Computed values

Q: What does PBEsol+DMFT give for YCo$_{2}$Ag (P4/mmm) (lattice fixed to that of ScCo$_{2}$Ag)?
A: The theoretical E$_{gap}$ is 0.00 eV.

Q: What does HSE06+D3 give for rhombohedral sulphur (R$\bar{3}$) (2 GPa)?
A: The ΔV/V$_{0}$ is -16.73 %.

Q: What does r²SCAN+SOC give for MgCa2S3 (Immm) (remark: doubtful: it includes the strain energy of another functional's geometry)?
A: The formation energy from the elements is -2.18 eV per atom.

Q: What does SCAN give for VMoPd (P4/nmm)?
A: The D(E) averaged from about 0.2 eV below to about 0.2 eV above E$_{F}$ is 0.850 states/eV per atom.

Task: estimate the GGA-PBEsol result for barium aluminum tantalate (Fm$\bar{3}$m).
Answer: maximum zone-centre vibrational frequency of the computational cell 777.0 cm⁻¹, Voigt–Reuss–Hill shear modulus 104.9 GPa, Young's modulus E in the Hill approximation 262.6 GPa, elastic stiffness constant C$_{11}$ 276.8 GPa, elastic stiffness constant C$_{12}$ 125.9 GPa and elastic stiffness constant C$_{44}$ 130.8 GPa

Task: estimate the GGA-PBEsol result for CsTlSiCl$_{5}$Br (Imm2).
Answer: direction-averaged optical dielectric constant 3.503 and orientationally averaged refractive index in the long-wavelength limit 1.872

Task: estimate the DFT-LDA result for LuScSe$_{2}$BrCl (Pmm2).
Answer: Voigt–Reuss–Hill shear modulus 17.07 GPa, Young's modulus E in the Hill approximation 43.24 GPa and Poisson's ratio (Hill) 0.266

Task: estimate the TASK result for CsCuTe (P$\bar{6}$m2) (remark: doubtful).
Answer: hole conductivity effective mass (directional harmonic mean) 0.315 m0

Task: estimate the GGA-PBEsol result for Sc$_{3}$InY$_{2}$N$_{6}$ (P3m1).
Answer: lowest ω$_{opt}$(Γ) (< 0 if imaginary) 80.68 cm⁻¹

Q: What does LDA (VWN) give for LaNiO2 (P4/mmm)?
A: The theoretical E$_{gap}$ is 0.00 eV.

Q: What does HSE give for Rb$_{2}$KI$_{3}$ (P$\bar{3}$m1)?
A: The ρ$_{calc}$ is 3.297 g/cm^3, the average nearest-neighbor distance is 3.657 Å, the length of lattice vector a is 5.193 Å, the unit-cell edge length c is 12.74 Å and the avg. NN distance at the I site (6 neighbors) is 3.675 Å.

Q: What does GGA-PBEsol give for In7AlP8 (F-43m)?
A: The elastic stiffness constant C$_{44}$ is 44.63 GPa, the Poisson's ratio (Hill) is 0.291, the theoretical Vickers hardness (H$_{v}$, empirical model) is 5.062 GPa, the aggregate compressional wave velocity V$_{P}$ is 5.011 km s⁻¹, the shear sound speed (polycrystalline) is 2.720 km s⁻¹ and the Θ$_{D}$ (elastic) is 310.3 K.

Task: estimate the SevenNet-0+D3(BJ) (machine-learned potential) result for CaAgSeBr (R$\bar{3}$m) (lattice fixed to that of CaAgSeI) (remark: without LO-TO splitting).
Answer: highest-frequency Γ mode without LO–TO splitting 203 cm⁻¹

Q: What does revM06 give for In5As4Sb (I-4) (+2.4% shear strain between [001] and [110]) (remark: doubtful: the step to a band edge, which was taken from another method's bands, may not hold here)?
A: The theoretical lowest direct bandgap is 1.483 eV.

Q: What does BEEF-vdW give for YVS$_{4}$ (P$\bar{1}$) (remark: doubtful)?
A: The average electron effective mass is 2.85 m0.

Q: What does TM give for Ti$_{4}$Al$_{3}$ (P6/mmm)?
A: The formation energy from the elements is -0.38 eV per atom.

Experiment gives PbSe (rocksalt, Fm-3m) a band gap of 0.26 eV (direct).
Q: What does HSE give for PbSe (I4/mmm)?
A: The theoretical E$_{gap}$ is 0.75 eV.

As measured, unstrained Li3TaO4 (C2/c) has a volume of 9.43 Å³/atom (293 K, diffraction).
Q: What does r²SCAN give for lithium orthotantalate (C2/m) (-1% isotropic strain within the (001) plane)?
A: The V/N is 9.2 Å³/atom.

Task: estimate the HSE result for CsRbPb$_{2}$STe$_{2}$ (Cm).
Answer: theoretical lowest direct bandgap 1.822 eV

Task: estimate the GGA-PBEsol result for BaSrTiSeS3 (P21).
Answer: formation energy from the elements -1.80 eV per atom

Task: estimate the r²SCAN-L result for Ba$_{3}$Y (P4/mmm).
Answer: D(E) averaged from about 0.2 eV below to about 0.2 eV above E$_{F}$ 1.421 states/eV per atom

Q: What does SevenNet-0 (machine-learned potential) give for Ca$_{2}$Ge$_{3}$O$_{8}$ (C2/m)?
A: The bulk elastic modulus is 131 GPa.

Task: estimate the r²SCAN result for ZrHfZn (I4mm) (lattice fixed to that of ZrTiZn).
Answer: average nearest-neighbor distance 2.809 Å and avg. NN distance at the Hf site (13 neighbors) 3.030 Å

Task: estimate the HISS result for Ga$_{5}$Al$_{2}$As$_{4}$Sb$_{3}$ (R3m) (-1% isotropic strain within the (10$\bar{1}$0) plane).
Answer: theoretical lowest direct bandgap 0.613 eV, E$_{strain}$ 2.413 meV/atom and average in-plane normal stress (+ tensile, − compressive) -1.562 GPa